Calculated properties

barium hexafluorostannate (BaSnF6) (R-3, No. 148)
functional: HSE06
calculated Eg (direct): 7.92 eV

Co4 Pa3 Sn4 Th1 (I-42m, No. 121)
functional: PBEsol
magnetic moment: 0.0 Bohr magnetons per atom

Pt2 Th1 (I4/mmm, No. 139)
functional: isotropic Eliashberg theory in PBEsol
isotropic Migdal–Eliashberg critical temperature: 0.0 K

Ir1 Ru1 Sc2 (Fm-3m, No. 225)
functional: r²SCAN
atomic volume: 16 Å^3/atom

C1 Ga1 Ti1 V1 (P-6m2, No. 187)
functional: PBEsol
resistivity of a square wire of width 8 nm at 300 K: 49.3 μΩ-cm

Bi1 In1 Te3 (R3m, No. 160)
functional: HSE06+D3
calculated Eg (direct): 1.06 eV
ρ: 7.63 g/cm³
decomposition energy ΔEd (compound minus competing phases): 7 meV/atom

SnO2 (P2/m)
functional: LDA, of the electrons alone
index of refraction (n): 2.065
refractive index anisotropy (Δn): 0.222
observed: SnO2 (P42/mnm): refractive index = 2 (mean index); SnO2 (cassiterite, P42/mnm): size of the birefringence = 0.1 (single crystal, at 589 nm, natural mineral)

Ca1 Ga1 Si1 (P-6m2, No. 187)
functional: PBEsol
ΔEf: -0.5 eV per atom

Cd1 Lu2 Zn1 (Fm-3m, No. 225)
functional: r²SCAN
resistivity ρ at 300 K: 18 μΩ-cm

Be1 C1 N2 (R3m, No. 160)
functional: r²SCAN
magnetic moment: 0.0 Bohr magnetons per atom

SeCl2 (P41212)
functional: r²SCAN+D4
magnetic moment: 0.0 Bohr magnetons per atom

strontium hydride iodide (SrHI) (P4/nmm, No. 129)
functional: HSE06
calculated Eg (direct): 4.19 eV

Ni2 Pr1 Si2 (I4/mmm, No. 139)
functional: r²SCAN
atomic volume: 16 Å^3/atom
observed: volume = 15.72 Å³/atom (diffraction)

Al1 Ca1 Ga1 (P-6m2, No. 187)
functional: PBEsol
calculated VBM–CBM gap: 0.0 eV

beta-cesium tin tribromide
functional: r²SCAN+rVV10
ΔEf: -1.4 eV per atom

Li2PdPtH2 (Cmmm)
functional: r²SCAN
calculated VBM–CBM gap: 0.0 eV